First-principles data

According to HSE06 hybrid DFT, barium calcium titanium oxide (BaCaTiO₄) [P2₁/c] has a computed E_g^dir of 5.92 eV and a computed E_gap with SO coupling of 5.90 eV. According to r2SCAN meta-GGA, LuNi2Al3 [P6/mmm] has a cell volume per atom of 15.2 A^3/atom. According to r2SCAN meta-GGA, the (001) face of lanthanum titanium vanadium nitride (LaTi₃VN₅) [Pmmn] has a surface energy γ of 0.90 J/m². At the r2SCAN meta-GGA level, Mo₂SiC [P6₃/mmc] shows an enthalpy of formation of -0.10 eV atom⁻¹. According to r²SCAN+rVV10, Ba₃GeTe [Pnma] has an enthalpy of formation of -1.09 eV atom⁻¹. According to HSE06+D3, cadmium hafnate (CdHfO₃) [R3̄] has an enthalpy of formation of -2.62 eV atom⁻¹. At the r2SCAN meta-GGA level, the (103) surface of ScCo2B2 [I4/mmm] (no spin) shows a workfunction of 4.18 eV. According to HSE06 hybrid DFT, lutetium hafnium tantalum oxide (LuHfTaO₆) [Pna2₁] has a cell volume per atom of 12.2 A^3/atom. At the r²SCAN+rVV10 level, NaNbTe2 [P63/mmc] shows a bulk modulus of 53 GPa. According to r²SCAN+rVV10, strontium scandium sulfide (SrSc₂S₄) [Pnma] has a cell volume per atom of 21.5 A^3/atom. As measured, it has a volume of 21.44 Å³/atom (diffraction). At the r²SCAN+rVV10 level, the (11-20) surface of 6H-SiC [P63mc] shows an electron affinity at the semilocal level of 3.80 eV and a semilocal ionization energy of 6.15 eV. In the lab, SiC (6H, P63mc) shows an electron affinity of 3.7 eV (300 K). In the lab, SiC (cubic, F-43m) shows an ionisation energy of 7 eV (photoemission threshold). According to r2SCAN meta-GGA, double perovskite SFWO has a ρ_calc of 6.86 g/cc, an energy above the convex hull of competing phases of 6 meV per atom, an atomization energy per atom of 6.00 eV atom⁻¹ and a DOS at E_F of 0.19 per eV per atom. According to r2SCAN meta-GGA, Mo₂AlC MAX phase has a cell volume per atom of 13.2 A^3/atom. According to DFT (r²SCAN), manganese titanium oxide (MnTiO₄) [P4̄2₁m] (start: r²SCAN) has an E_g (r2SCAN starting point of G0W0) of 1.22 eV. According to r²SCAN+rVV10, Bi3O4I [P4/mmm] has a cell volume per atom of 18.9 A^3/atom. According to r2SCAN meta-GGA, the (101̄3) face of aluminum vanadium nitride (AlVN₂) [P6₃/mmc] has a surface energy γ of 2.77 J/m². At the DD-r²SCANH with spin-orbit coupling level, rock-salt magnesium selenide shows a computed band gap of 3.27 eV. As measured, MgSe (zinc blende, F-43m) has a band gap of 4.05 eV (300 K). At the r²SCAN+rVV10 level, In₂Se₂S [I4₁/amd] shows an enthalpy of formation of -0.68 eV atom⁻¹. At the r2SCAN meta-GGA level, La4CuGaAs2F2 [C2/m] shows a surface energy of the most stable facet and termination of 0.63 J/m² and a work function of the most stable termination of the lowest-energy surface of 1.79 eV. At the HSE06 hybrid DFT level, K₁₇Mg₉CdOF₃₅ [I4mm] shows a computed band gap of 4.44 eV. At the DFT-LDA level, the (101̄4) face of La-Pt-Au compound LaPt₃Au₂ [R3m] shows a surface energy γ of 1.68 J/m². At the r²SCANh level, Sr2TeS [R-3m] shows a cell volume per atom of 32.3 A^3/atom. According to r²SCAN+rVV10, NaTl₁₁Sr₁₂Br₂₄Cl₁₂ [Cm] (nonmagnetic calculation) has an enthalpy of formation of -1.98 eV atom⁻¹. At the r2SCAN meta-GGA level, the (0001) surface of Ti2VPbSnC2 [P3m1] shows a surface energy γ of 0.20 J/m². According to r2SCAN meta-GGA, the (100) face of Mn-Fe-Al compound MnFe₅Al₂ [P4̄m2] has a surface energy γ of 2.04 J/m². At the r2SCAN meta-GGA level, barium tantalum tungsten nitride (BaTa₃W₃N₉) [P31m] shows a bulk modulus of 161 GPa. According to r2SCAN meta-GGA, neptunium nickel arsenide (NpNi₄As₂) [P4₂/mnm] has a total magnetic moment per atom of 0.00 μ_B/atom. According to r2SCAN meta-GGA, La₃N₄H₃ [Fm3̄m] has a modulus of rigidity of 52 GPa and a modulus of elasticity in tension of 133 GPa. According to r2SCAN meta-GGA, the (111̄) face of Ti-Pd compound Ti₂Pd₅ [C2/c] has a workfunction of 4.09 eV. According to r²SCAN+rVV10, copper chromate (CuCrO₄) [Cmcm] has a bulk modulus of 88 GPa. According to r2SCAN meta-GGA, yttrium rhodium germanide (YRhGe₂) [Cmcm] has a modulus of rigidity of 32 GPa and a modulus of elasticity in tension of 87 GPa. At the r2SCAN meta-GGA level, the Zr-Ni-In compound Zr₄Ni₂In₅ [P2/m] shows a cell volume per atom of 20.3 A^3/atom.